- LiGaO2 (P41212), (001) surface, 8.0 Å film: DFT-LDA (remark: doubtful: it includes the strain energy of another functional's geometry) surface energy 1.81 J/m²
- Sc2GaAlO6 (R3), Va_Sc[0] (site 2 of 2), 40-atom supercell: r²SCAN net spin moment of the cell 3 μB, largest spin moment on one atom 0.594 μB
- (110) ordered Sn0.25Si0.75 surface (C2/m), film thickness: 11.6 Å, termination: H: DFT-LDA (remark: doubtful: it includes the strain energy of another functional's geometry) surface energy relative to the bulk and H2 molecules 0.205 J/m²
- (010) PtNiSi2 surface (Pmc21), 5.9-Å-thick slab: GGA-PBE surface energy 1.92 J/m²
- Al4TeSe2S (P3m1), I_Se (site 1 of 2), site fraction 1/8: PBE+D3 (remark: doubtful: it includes the strain energy of another functional's geometry) substitution energy 1.17 eV
- GaAlO3 (R32), Zn_Al, x_Zn = 25%: GGA-PBEsol calculated widest gap near the Fermi level 3.394 eV, calculated gap between filled and empty levels 0.000 eV [measured: GaAlO3 (alloy, R-3c): band gap 6.45 eV (film, XPS energy-loss onset)]
- Mo2VReS8 (Pmm2), Mo_S[0] (next to 2 Mo and 1 Re), 24-atom supercell: rev-vdW-DF2 density of states within about 0.4 eV of the Fermi level 0.300 states/eV per atom
- ordered Hf0.75Zr0.25O2 (I-42m), Va_O[0] (next to 1 Hf and 1 Zr), 24-atom supercell, elemental reference states: SevenNet-l3i5 (machine-learned potential) formation energy 6.19 eV
- (110) ordered SnS1.5Te0.5 surface (Imm2), 16.3-Å-thick slab: GGA-PBE ionization potential 5.45 eV
- (110) Cr3MnGaAl surface (P4mm), 4.1-Å-thick slab: PET-OMat-S (machine-learned potential) surface energy 1.92 J/m²
- HgZnSeTe (R3m), (11-20) surface, 4.4 Å film: PBE+D4 ionization potential 5.34 eV
- Sn3Ge5 (P3m1), neutral Sn vacancy (site 1 of 3), 32-atom cell, Sn-rich: GGA-PBEsol (remark: doubtful: it includes the strain energy of another functional's geometry) formation energy 2.40 eV